Crystal	Symmetry	Functional	Result	measured
Ag3F13	P-1, triclinic	PBE	net spin moment 0.00 Bohr magnetons per atom	-
Na5ZnSiP	Pmm2, orthorhombic	LAK	net spin moment 0.00 Bohr magnetons per atom	-
Sm2MnTiO6	P21/c, monoclinic	HSE06	mean atomic volume 12.1 Å^3/atom	volume = 12.14 Å³/atom (diffraction)
ErCuSi	P63/mmc, hexagonal	PBE	density 7.87 g/cm³; N(EF) 0.38 per eV per atom	-